Calculated properties

1. rhombohedral MnZrO₃ (space group R-3, no. 148): r2SCAN+U calculated E_g^dir 3.70 eV
2. orthorhombic MgB₄ (space group Pnma, no. 62): HSE06 calculated E_g^dir 1.10 eV
3. rhombohedral BiCuP₂Se₆ (space group R-3, no. 148): r2SCAN+rVV10 calculated E_g^dir 1.60 eV; vs experiment: BiCuP2Se6 (P-31c): band gap 1.2 eV (powder, 295 K, diffuse reflectance)
4. triclinic Y₆Bi₁₇PdO₃₆ (space group P1, no. 1): HSE06 calculated E_g^dir 1.86 eV
5. orthorhombic AgInS₂: r2SCAN+rVV10 calculated E_g^dir 0.93 eV; vs experiment: band gap 1.98 eV (300 K, polarized electroreflectance)
6. tetragonal AgGa₅Se₈ (space group P-42m, no. 111): HSE06 calculated E_g^dir 1.69 eV
7. calcite-type AlBO₃: HSE06 calculated E_g^dir 8.07 eV
8. orthorhombic MgNiGeO₄ (space group Imma, no. 74): r2SCAN+U calculated E_g^dir 3.09 eV, calculated band gap in the presence of spin-orbit coupling 3.09 eV
9. trirutile ZnTa₂O₆: HSE06 calculated E_g^dir 4.51 eV; vs experiment: ZnTa2O6 (Pbcn): band gap 4.36 eV
10. orthorhombic Mg₂SnS₄ (space group Pnma, no. 62): HSE06 calculated E_g^dir 3.24 eV, calculated band gap in the presence of spin-orbit coupling 3.22 eV; vs experiment: band gap 2.05 eV (orthorhombic, approximate)
11. tetragonal Li₂CaGeO₄ (space group I-42m, no. 121): HSE06 calculated E_g^dir 6.23 eV, calculated band gap in the presence of spin-orbit coupling 6.21 eV, mass per unit volume 3.63 g/cm^3, energy relative to competing phases -4 meV/atom
12. orthorhombic CuScS₂ (space group Pnma, no. 62): r2SCAN calculated E_g^dir 1.62 eV; vs experiment: CuScS2 (P3m1): smallest direct gap 2.3 eV (optical absorption)
13. Cd3ZnS4 (space group P-43m): HSE06 calculated E_g^dir 2.38 eV, calculated band gap in the presence of spin-orbit coupling 2.35 eV
14. orthorhombic Ca₂SiSe₄ (space group Pnma, no. 62): HSE06 calculated E_g^dir 3.46 eV
15. tetragonal ZnIn₂SnSb₄ (space group I-4, no. 82): r2SCAN+rVV10 calculated E_g^dir 0.10 eV, calculated band gap in the presence of spin-orbit coupling 0.00 eV
16. rhombohedral Al₂S₃ (space group R-3c, no. 167): HSE06 calculated E_g^dir 3.69 eV; vs experiment: Al2S3 (P61): band gap 4.1 eV